Simulation summary

Formula & Space group & Case & measured & Method & Cell volume per atom [A^3/atom] \\
\hline
TiZrAsTe & P3m1 & - & - & DFT (r2SCAN) & 21.4 \\
Al4Zn2Cu2Te9 & P1 & - & - & r2SCAN+rVV10 & 28.6 \\
CoAgF5 & C2/c & - & volume = 13.41 Å³/atom (293 K, diffraction) & r2SCAN+U & 12.6 \\
tantalum oxytrifluoride (TaOF3) & I4/m & - & - & r2SCAN+rVV10 & 13.2 \\
Lu2Ba2O5 & Cmcm & - & - & hybrid DFT (HSE06) & 16.4 \\
AcRhSi & P4/nmm & - & - & r2SCAN+rVV10 & 24.4 \\
BiSnCd & R-3m & - & - & DFT (r2SCAN) & 36.3 \\
PaLi3Se4 & C2/m & - & - & r2SCAN+rVV10 & 21.6 \\
PtOsZr2 & Cmcm & spin polarization neglected & - & DFT (r2SCAN) & 18.4 \\
Li2Mn3Te4 & I-42m & - & - & r2SCAN+rVV10 & 28.2 \\
Rh5Lu2B2 & Pbam & - & - & DFT-PBE & 15.1 \\
Fe2Mn2Se5 & P-4 & - & - & DFT (r2SCAN) & 25.8 \\
V3Co2Ru4Be3 & P3m1 & - & - & DFT (r2SCAN) & 11.5 \\
SbO2F & Pnnm & - & - & r2SCAN+rVV10 & 12.4 \\
AgCs3O & P63/mmc & - & - & DFT-PBE & 43.9 \\
Li6BN3 & Cm & - & - & DFT (r2SCAN) & 8.1 \\
GaBe2PTe2 & P63mc & - & - & DFT (r2SCAN) & 21.8 \\
Y3ScO6 & P21/m & - & - & DFT (r2SCAN) & 14.2 \\
SnAgLa3S7 & P63 & - & - & hybrid DFT (HSE06) & 23.8 \\
ordered Na0.5Li0.5TlSe2 & I-4 & - & - & r2SCAN+rVV10 & 29.2 \\
La2NiWO6 & P-1 & - & - & r2SCAN+U & 12.7 \\
zirconium disulfide (ZrS2) & Pnnm & - & - & DFT-PBE & 22.9 \\
TaTiHfB6 & P63/mmc & - & - & DFT (r2SCAN) & 9.2 \\
AlHF2 & Ima2 & - & - & DFT-PBE & 11.2 \\
lutetium borate (LuBO3) & Cm & - & LuBO3 (R-3c): volume = 11.31 Å³/atom (diffraction) & DFT-PBE & 10.6 \\
FeLiS2 & Pna21 & - & - & r2SCAN+rVV10 & 19.6 \\
CrHfP & Pnma & - & - & DFT (r2SCAN) & 14.8 \\
Heusler SnMnRh2 & Fm-3m & - & volume = 15.27 Å³/atom (diffraction) & r2SCAN+rVV10 & 15.1 \\
GaMn2La2Ge3 & I-4m2 & - & - & DFT-PBE & 20.7 \\
Rb2HgPdCl6 & I4/mmm & - & - & r2SCAN+rVV10 & 27.8 \\
Ca2Co4GaP3 & P4mm & - & - & DFT (r2SCAN) & 14.6 \\
PtScGe & Pnma & - & - & DFT (r2SCAN) & 17.5 \\